Calculations on Mg2RhAu [P4/mmm] with r²SCAN (remark: doubtful: the cell and its end members may not have kept one structure) yield an energy of mixing from MgRh and MgAu in the Pm-3m structure of -44.87 meV/atom.
With GGA-PBEsol, we obtain for metallic rhodium a bulk modulus of 297 GPa. Experimentally, it has a bulk modulus of 264 GPa (fcc, ultrasound).
With GGA-PBEsol, we obtain for GaAlP2 [P-4m2] a volume of 20.3 Å³/atom.
Calculations on Zr2VCN2 [P3m1] with GGA-PBEsol yield a lowest optical phonon at the zone centre (negative if imaginary) of 140.9 cm⁻¹.
Calculations on phi-In2Ag [I4/mcm] (at 2 GPa) with GGA-PBEsol yield a calculated band gap of 0.00 eV. Measurements on In2Ag (C16, I4/mcm) at ambient pressure find a band gap of 0 eV (a metal, no gap).
With GGA-PBEsol, we obtain for BAlP2 [P3m1] (remark: without LO-TO splitting) a highest zone-center phonon of 695 cm-1.
Calculations on rhombohedral lanthanum aluminum oxide [R-3c] (+0.5% biaxial strain in the (0001) plane) with PET-OMat-S (machine-learned potential) yield a mean lattice thermal conductivity at 300 K of 6.737 W/(m K), a lattice thermal conductivity across the c axis at 300 K of 6.094 W/(m K), a lattice thermal conductivity along the c axis at 300 K of 8.022 W/(m K) and a mean lattice thermal conductivity at 300 K with a single isotope of each element of 6.741 W/(m K). Experiment gives unstrained LaAlO3 (R-3c) a thermal conductivity of 11.5 W/(m K) (295 K, dc heated bar) and a thermal conductivity of 0.32 W/(cm K), or 32 W/(m K) (single crystal, substrate at superconducting YBCO bolometer operating temperature).
With EAM (force field), we obtain for W2TaTi [P4mm] a bulk modulus of 213 GPa.
With GGA-PBEsol, we obtain for Al4La [I4/mmm] a resistivity times mean free path, ρλ (along c) of 10.33 10⁻¹⁶ Ω m².
With PET-OMAD-S (machine-learned potential), we obtain for Sr2SeO [P4/mmm] (remark: doubtful: the cell and its end members may not have kept one structure) an energy of mixing from SrO and SrSe in the Fm-3m structure of 358.5 meV/atom.
Calculations on Al2InN3 [P3m1] with PET-OMAD-S (machine-learned potential) yield a shear modulus (Hill average) of 83.13 GPa, a Young's modulus (Hill average) of 214.4 GPa, an elastic constant C11 of 294.6 GPa, an elastic constant C12 of 109.4 GPa, an elastic constant C13 of 87.98 GPa and an elastic constant C33 of 370.6 GPa.
With GGA-PBEsol, we obtain for indium(III) arsenide a volume of 28.2 Å³/atom. Measurements on it find a volume of 27.79 Å³/atom (diffraction).
With PBE+D3(BJ), we obtain for MgZnSe2 [P-4m2] an energy of mixing from ZnSe and MgSe in the F-43m structure of 11.98 meV/atom.
With PET-OMAD-S (machine-learned potential), we obtain for MoZr2C2N [P3m1] a formation energy of -0.88 eV/atom.
With r²SCAN, we obtain for vacancy-ordered double perovskite cesium hexaiodostannate(IV) a lattice constant a of 11.84 Å, a density of 4.585 g/cm³ and a mean distance to the nearest neighbour of 3.174 Å. When it is measured, a = 11.642 Å (cubic K2PtCl6 type, 300 K, powder XRD).
Calculations on Al2RhLi [Fm-3m] with DFT-LDA yield a density of states within about 0.2 eV of the Fermi level of 0.366 states/eV per atom and a mean Fermi velocity of 8.219 10⁵ m/s.